First-principles data

Compound & Space group & Case & Functional & Remark & Result & measured \\
\hline
BaLaO & P4/nmm & - & r2SCAN & - & E$_{form}$ -1.99 eV per atom & - \\
LiMgIrSn & F$\bar{4}$3m, no. 216 & - & HISS & without LO-TO splitting & top zone-centre optical mode 377 cm-1 & - \\
TiNb$_2$Pt & P4$_2$/mmc, no. 131 & - & r2SCAN & - & bulk resistivity at room temperature 42.1 μΩ cm & - \\
Cd$_3$PbSn$_2$S$_6$ & Pm, no. 6 & - & HSE06 & - & volume per atom 23.5 Å^3/atom & - \\
LaAgIn3 & I4mm & - & HSE06 & - & calculated VBM–CBM gap 0.00 eV & - \\
KAlS$_2$ & R$\bar{3}$m, no. 166 & - & DD-r²SCANH & - & calculated minimum direct band gap 4.847 eV & - \\
MoW$_2$AlN$_4$ & P3m1, no. 156 & - & r²SCAN+SOC & - & DOS within ~0.2 eV of E$_F$ 0.559 states/eV per atom & - \\
NiGa2Se4 & P-42m & - & WC & - & E$_{form}$ -0.35 eV per atom & - \\
ordered Mg$_{0.5}$Cd$_{0.25}$Hg$_{0.25}$S$_{0.5}$Se$_{0.5}$ & Pmm2, no. 25 & +1.5% biaxial strain in the (010) plane & r2SCAN & - & static dielectric constant 10.3 & - \\
Hf$_3$MoAl$_2$ & P$\bar{3}$m1, no. 164 & - & r2SCAN & - & volume per atom 18.5 Å^3/atom & - \\
Ta2NbPt & P4/mmm & - & r2SCAN & - & E$_{form}$ -0.36 eV per atom & - \\
Au$_2$AgAl & R$\bar{3}$m, no. 166 & - & PBEsol & - & compression modulus 127 GPa & - \\
HfSeH$_2$ & R3m, no. 160 & - & r2SCAN & - & E$_{form}$ -0.88 eV per atom & - \\
CaF2-type NiSi$_2$ & - & -0.75% biaxial strain in the (110) plane & r²SCAN+rVV10 & - & DOS within ~0.2 eV of E$_F$ 0.271 states/eV per atom; Fermi-surface average of v$_F$ 6.507 10⁵ m/s; orientationally averaged unscreened plasma frequency 5.364 eV; direction-averaged ρλ 13.63 10⁻¹⁶ Ω m²; E$_{strain}$ 1.405 meV/atom; mean biaxial stress (tension positive) -2.328 GPa & unstrained NiSi2 (Fm-3m): plasma energy 4.6 eV (Drude fit to optical constants) \\
In$_2$OTe$_2$ & I4$_1$md, no. 109 & - & PBEsol & - & CBM effective mass 0.13 m_0 & - \\
CaLaAgCu & F$\bar{4}$3m, no. 216 & - & PBEsol & without LO-TO splitting & top zone-centre optical mode 173 cm-1 & - \\
AlTaO$_4$ & F$\bar{4}$3m, no. 216 & - & PBE0-1/3 & - & calculated VBM–CBM gap 7.98 eV & - \\
alpha-Ti & P6$_3$/mmc, no. 194 & +1% uniaxial strain along [11-20] & r2SCAN & - & calculated VBM–CBM gap 0.00 eV & unstrained Ti (P63/mmc): band gap 0 eV (a metal, no gap) \\
CaLaPtCu & P3m1, no. 156 & - & PBEsol & - & Debye temperature from elastic constants 202.7 K & - \\
ordered AgInZrTe$_{2.5}$Se$_{0.5}$ & Pm, no. 6 & - & AM05 & doubtful: it includes the strain energy of another functional's geometry & E$_{form}$ -0.54 eV per atom & - \\
SrAs$_2$Se$_3$S & P1, no. 1 & - & r2SCAN & - & CBM effective mass 0.31 m_0 & - \\
Mg$_3$AlGaO$_6$ & R3m, no. 160 & - & PBEsol & - & volume per atom 10.9 Å^3/atom & - \\
Al2TaNbSe8 & Immm & - & PBEsol & - & E$_{form}$ -0.62 eV per atom & - \\
ordered NbS$_{0.75}$Se$_{1.25}$ & P3m1, no. 156 & - & HSE06+D3(BJ) & - & C33 74.03 GPa; C44 7.02 GPa; polycrystalline Poisson's ratio ν (Hill average) 0.307 & - \\
MgHg4SeTe4 & Imm2 & at 2 GPa & r2SCAN & - & length of lattice vector a 4.534 Å; b-axis lattice constant 4.533 Å; c-axis lattice parameter 31.38 Å; theoretical density 7.293 g cm⁻³; average nearest-neighbor distance 2.734 Å; shortest Hg–neighbor distance in the first coordination shell 2.693 Å & - \\
Ru$_5$Ni & P$\bar{6}$m2, no. 187 & at 20 GPa & HSE06 & - & volume per atom 12.2 Å^3/atom & - \\
HfCo$_4$Pt & F$\bar{4}$3m, no. 216 & - & r2SCAN & - & length of lattice vector a 6.770 Å; theoretical density 13.04 g cm⁻³; average nearest-neighbor distance 2.528 Å & - \\
ordered Hf$_{0.5}$Zr$_{0.5}$TiP & I4mm, no. 107 & - & PBEsol & without LO-TO splitting & top zone-centre optical mode 388 cm-1 & - \\
ordered Zn$_{0.25}$Cd$_{0.75}$S$_{0.25}$Se$_{0.5}$Te$_{0.25}$ & Cm, no. 8 & - & HSE06 & - & calculated VBM–CBM gap 1.35 eV & - \\
Sn$_6$Se$_2$TeS$_3$ & C2, no. 5 & - & r²SCAN+SOC & - & E$_{form}$ -0.36 eV per atom & - \\
Ga$_2$TaAsO$_8$ & Cmmm, no. 65 & - & PBEsol & - & volume per atom 10.3 Å^3/atom & - \\
TiS$_2$ & P2$_1$/c, no. 14 & - & r2SCAN & - & length of lattice vector a 5.905 Å; b-axis lattice constant 6.007 Å; c-axis lattice parameter 6.149 Å; theoretical density 3.457 g cm⁻³; average nearest-neighbor distance 2.383 Å; cell angle beta (conventional cell) 99.46 ° & TiS2 (P-3m1): density 3.22 g/cm³ (approximate) \\